We ran r2SCAN on a neutral Sc vacancy (3-fold site) in Sc3GeN2 (P63/mmc) (36-atom cell) and found that its average nearest-neighbor outward relaxation at the defect site is 0.212 angstrom and its greatest distance moved by any host atom is 0.214 angstrom.

We ran r2SCAN on AgSi2As3 (Cc, monoclinic) and found that its average volume per atom is 22.2 A^3/atom.

When Sb2Se2Te (R-3m) is calculated with r²SCAN50, the calculated maximum bandgap in the neighbourhood of the Fermi energy is 2.441 eV and the calculated HOMO-LUMO energy gap ΔEHL is 2.441 eV.

When a (100) slab of TaPd (P4/nmm, tetragonal) (film thickness 8.2 Å) is calculated with HSE06, the density of states within about 0.2 eV of the Fermi energy is 0.960 states/eV per atom.

We ran HSE06 on a (11-20) slab of IrRh2Pt (R-3m, rhombohedral) (film thickness 8.1 Å) and found that its density of states within about 0.2 eV of the Fermi energy is 0.980 states/eV per atom.

When MgZnSiO4 (P2/m) is calculated with SevenNet-0+D3(BJ) (machine-learned potential), the bulk modulus B0 is 163 GPa.

We ran Stillinger-Weber (force field) on CdZn2Se2Te (P3m1, trigonal) and found that its elastic constant C44 is 23.27 GPa, its Hill-averaged Poisson ratio is 0.304, its speed of sound (longitudinal, polycrystalline) is 4.229 km/s, its S-wave velocity of the polycrystalline material is 2.243 km/s and its Debye temperature from elastic constants is 251.4 K.

When a (001) slab of LaPdGe2 (Cmcm, orthorhombic) (film thickness 8.8 Å) is calculated with r2SCAN, the average nearest-neighbor distance ⟨dNN⟩ is 2.665 angstrom, the separation of the film's two opposite outermost atomic planes is 6.804 angstrom and the minimum interatomic distance is 2.442 angstrom.

We ran AM05 on a cobalt-on-nickel substitution (12-fold site) in LaNi6Cu6 (C2/m, monoclinic) (sublattice concentration 1/12) and found that its density of states within about 0.4 eV of the Fermi energy is 0.915 states/eV per atom, its DOS spin polarization near EF is -15.36 % and its maximum local spin moment is 1.307 Bohr magnetons.

We ran PBEsol on a palladium-on-magnesium substitution in magnesium carbodiimide (MgCN2) (R-3m, rhombohedral) (sublattice concentration 1/16) and found that its net magnetic moment of the simulation cell (spin only) is 2 Bohr magnetons and its maximum local spin moment is 1.016 Bohr magnetons.

We ran HSE06 on a (100) slab of digallium tetraiodide (GaI2) (C2, monoclinic) (film thickness 12.4 Å) and found that its average nearest-neighbor distance ⟨dNN⟩ is 2.656 angstrom, its separation of the film's two opposite outermost atomic planes is 12.02 angstrom and its minimum interatomic distance is 2.509 angstrom.

We ran HSE06 on a (110) slab of Mg3Gd (Fm-3m, cubic) (film thickness 5.1 Å) (remark: not the ground state) and found that its density of states within about 0.2 eV of the Fermi energy is 0.711 states/eV per atom, its DOS spin polarization near EF is 16.08 % and its maximum local spin moment is 7.311 Bohr magnetons.

When a (100) slab of BaMg2O3 (Immm, orthorhombic) (film thickness 5.3 Å) is calculated with PBEsol, the surface energy is 1.38 J/m2.

We ran optB88-vdW on SrYAuSe3 (P2_1/m, monoclinic) (remark: doubtful: it includes the strain energy of another functional's geometry) and found that its E_form is -1.56 eV per atom.

We ran PBEsol on a strontium-on-yttrium substitution (site 1 of 2) in Y3Sc4N7 (R-3m, rhombohedral) (sublattice concentration 1/9) (remark: doubtful: it relaxed to a cell whose proportions differ from the given one's by over 8%) and found that its calculated HOMO-LUMO energy gap ΔEHL is 0.000 eV.

When a (001) slab of Pt3Si (Pnma, orthorhombic) (film thickness 13.8 Å) is calculated with r²SCAN+SOC, the E_vac − EF is 5.09 eV.

When V2SeS3H2 (Pm, monoclinic) is calculated with r²SCAN+D3(BJ) (remark: doubtful), the effective mass of electrons is 0.93 m0.

When a (010) slab of GaAlSSe2 (Cc, monoclinic) (film thickness 17.2 Å) is calculated with HSE06, the average nearest-neighbor distance ⟨dNN⟩ is 2.279 angstrom, the separation of the film's two opposite outermost atomic planes is 15.90 angstrom and the minimum interatomic distance is 2.187 angstrom.

Experiment gives LiGaSi2O6 (C2/c) a volume of 10.12 Å³/atom (298 K, diffraction). When LiGaSi2O6 (C2/c) is calculated with PBEsol, the average volume per atom is 10.2 A^3/atom.

We ran r2SCAN on a neutral platinum monovacancy (next to 10 Ni and 2 Pt) in Pt3Ni5 (Cmmm, orthorhombic) (32-atom supercell) and found that its density of states within about 0.4 eV of the Fermi energy is 0.991 states/eV per atom, its DOS spin polarization near EF is -62.47 %, its net magnetic moment of the simulation cell (spin only) is 21.52 Bohr magnetons and its maximum local spin moment is 0.984 Bohr magnetons.

We ran r2SCAN on a neutral copper interstitial defect in ordered Ga0.25Al0.75P0.75As0.25 (Cm, monoclinic) (relative to the pure elements, supercell of 32 atoms) and found that its ΔEf is 2.18 eV.

We ran HISS on an arsenic-on-nitrogen substitution in Ba4N2FBr (R-3m, rhombohedral) (sublattice concentration 1/8) and found that its calculated maximum bandgap in the neighbourhood of the Fermi energy is 2.095 eV and its calculated HOMO-LUMO energy gap ΔEHL is 2.095 eV.

When ZrSnS3Se (Pmn2_1, orthorhombic) is calculated with HSE06+D3(BJ), the calculated maximum bandgap in the neighbourhood of the Fermi energy is 0.761 eV and the calculated HOMO-LUMO energy gap ΔEHL is 0.761 eV.

We ran PBEsol on a (110) slab of β-cristobalite-type germanium(IV) oxide (I-42d, tetragonal) (film thickness 9.0 Å) and found that its CBM depth below vacuum is 5.99 eV.